DFT results

| Crystal | Space group | Case | Functional | Remark | Result | measured |
|---|---|---|---|---|---|---|
| cubic HfAuAl intermetallic | F-43m | - | DFT (LDA) | - | E_f -0.59 eV per atom | - |
| VPt5 | Cmmm | - | BEEF-vdW | - | electronic DOS in a window of about ±0.2 eV centered on the Fermi energy 1.217 states/eV per atom; spin polarization near the Fermi level 26.58 %; maximum atom-resolved spin moment 0.901 μ_B | - |
| Ti3Zr3Au2 | R32 | - | HISS | - | calculated band-gap energy 0.00 eV | - |
| CdGeN2 | I-42d | - | DFT-r2SCAN | - | volume 13.0 Å^3/atom | - |
| tetragonal Pt₂Cu₂InSn intermetallic | I4mm | - | MACE-MPA-0 (machine-learned potential) | - | arithmetic mean of the Voigt and Reuss shear moduli 38.85 GPa; Hill Young's modulus EH 105.1 GPa; C11 149.1 GPa; C12 98.37 GPa; C13 100.7 GPa; C33 175.8 GPa | - |
| tetragonal As1 Ba1 Ge1 Ru2 | I4mm | - | DFT-HSE06 | - | compression modulus 74 GPa | - |
| trigonal Ge6 S5 Se1 | P-3m1 | - | DFT-PBEsol | - | volume 19.4 Å^3/atom | - |
| hexagonal TiO (titanium oxide) | P-62m | -1.6% (10-10) biaxial strain | PET-MAD-S 1.6 (machine-learned potential) | - | volume 10.0 Å^3/atom | unstrained TiO (Fm-3m): volume = 9.89 Å³/atom (diffraction) |
| trigonal ordered Sn₁.₂₅Si₀.₇₅Pb | P3m1 | constrained to the Sn₅Ge₄Si₃ lattice | HSEsol | - | calculated band-gap energy 0.00 eV | - |
| tetragonal SrAg₂O₂ (strontium silver oxide) | I4₁/amd | - | r2SCAN+D4 | without LO-TO splitting | highest-frequency Γ mode without LO–TO splitting 543 cm-1 | - |
| InSb-I | - | +1% (001) biaxial strain | DFT-r2SCAN | - | volume 35.6 Å^3/atom | unstrained InSb (F-43m): volume = 34.12 Å³/atom (diffraction) |
| tetragonal InP (indium phosphide) | I4/m | - | DFT-PBEsol | - | calculated band-gap energy 0.00 eV | InP (cubic (-43m), F-43m): band gap = 1.35 eV |
| monoclinic Br1 Cl1 Fr3 H1 | C2/m | - | DFT-PBEsol | doubtful | direction-averaged hole mass mh (harmonic mean) 5.297 mₑ | - |
| Y2Ge2O7 | P21/m | - | DFT-r2SCAN | - | E_f -2.82 eV per atom | - |
| tetragonal In₂SnS (indium tin sulfide) | I-42d | - | TPSS | - | calculated band-gap energy 0.00 eV | - |
| orthorhombic Au₃In intermetallic | Pmmn | under uniaxial strain of -3% in the [001] direction | optB88-vdW | - | electronic DOS in a window of about ±0.2 eV centered on the Fermi energy 0.338 states/eV per atom; uniaxial tensile stress (negative in compression) -1.460 GPa | - |
| rhombohedral Cl2 H1 Tl1 | R-3m | - | BEEF-vdW | - | C44 -0.59 GPa | - |
| tetragonal PdPt₃Zn₄ intermetallic | P4/mmm | - | DFT-HSE06 | - | lowest optical-branch frequency at the BZ center (negative for an imaginary mode) 53.37 cm-1 | - |
| Ba2NH | R3m | - | DFT-HSE06 | - | calculated band-gap energy 2.35 eV | - |
| rhombohedral SrSnTe₂ (strontium tin telluride) | R-3m | - | DFT (LDA) | - | direction-averaged hole mass mh (harmonic mean) 0.249 mₑ | - |
| trigonal Cd1 S2 Se1 Zn2 | P3m1 | - | WC | - | calculated direct band gap 1.071 eV | - |
| Zn4GaAl | Pmmm | - | PET-OMat-S (machine-learned potential) | - | volume 16.1 Å^3/atom | - |
| orthorhombic CaMg₂S₃ (calcium magnesium sulfide) | Immm | - | TASK | doubtful | effective mass of electrons 0.44 mₑ | - |
| Ag2In | Cmcm | -1.5% biaxial strain in the (001) plane | DFT-HSE06 | - | volume 19.0 Å^3/atom | - |